First-principles data

rhombohedral BaHfN2(11-20) slab in R3m, 7.3 Å film
functional: GGA-PBEsol
calculated E_gap: 0.57 eV
observed: bulk BaHfN2 (P4/nmm): band gap 2.17 eV (polycrystal, optical absorption edge)

monoclinic In3Al2GaN6 in Cm
functional: PBE+D3
calculated E_gap: 0.70 eV

KF in Fm-3m, (001) surface, 10.6 Å film
functional: GGA-PBEsol
calculated E_gap: 5.29 eV
observed: bulk KF (Fm-3m): optical gap 9.8 eV (lowest absorption peak)

Mg3Cd3Te5S in P31m
functional: HSE06@PBE
calculated E_gap: 1.99 eV

chalcopyrite ZnSnP2 in I-42d, (110) surface, 6.0 Å film
functional: HSE06@PBE
calculated E_gap: 0.68 eV
observed: bulk ZnSnP2 (I-42d): band gap 1.66 eV (298 K, direct)

rhombohedral NiCu2Al(11-20) slab in R-3m, 6.5 Å film
functional: GGA-PBEsol
calculated E_gap: 0.00 eV

trigonal LiAg2 in P-3m1
functional: optB88-vdW
calculated E_gap: 0.00 eV

tetragonal V2CN(110) slab in P4/mmm, 10.3 Å film
functional: GGA-PBE
calculated E_gap: 0.00 eV

trigonal ordered Mg0.5Zn0.5O in P3m1
functional: GGA-PBEsol
calculated E_gap: 1.69 eV
observed: Mg0.5Zn0.5O (alloy, P63mc): band gap 4.5 eV (film)

orthorhombic MgSiN2 in Pna21, (010) surface, 9.7 Å film
functional: PBE0@PBE
calculated E_gap: 4.96 eV
observed: bulk MgSiN2 (wurtzite-type superstructure, orthorhombic, Pna21): band gap 5.6 eV (powder, X-ray absorption and emission spectroscopy)

trigonal ordered HfS0.5Se1.5 in P-3m1, 2D slab, 1 layer
functional: HSE06@PBE
calculated E_gap: 1.50 eV
observed: bulk HfS0.5Se1.5 (alloy, P-3m1): band gap 1.35 eV (300 K, optical absorption edge)

TiO2 in P42/nmc
functional: r²SCAN0
calculated E_gap: 5.06 eV
observed: TiO2 (anatase, I41/amd): band gap 3.2 eV

tetragonal ordered Hf0.5Ti0.5O2 in I-4m2
functional: LDA
calculated E_gap: 2.24 eV
observed: Hf0.5Ti0.5O2 (orthorhombic, Pbcn): optical gap 3.42 eV (film, as deposited, indirect allowed transition, XPS Hf:Ti 0.48:0.52, optical absorption)

antifluorite dipotassium telluride
functional: LDA
calculated E_gap: 2.16 eV

Te (tellurium), (0001)-oriented film, about 14 Å thick, with Se for the outermost Te
functional: HSEsol
calculated E_gap: 0.00 eV

hexagonal BN (boron nitride) in P-6m2, 2D slab, 4 layers
functional: HSE03
calculated E_gap: 5.40 eV
observed: BN (P-6m2): optical gap 6.15 eV (nanostructure, 1 layer, 4 K, deep-UV reflectance contrast)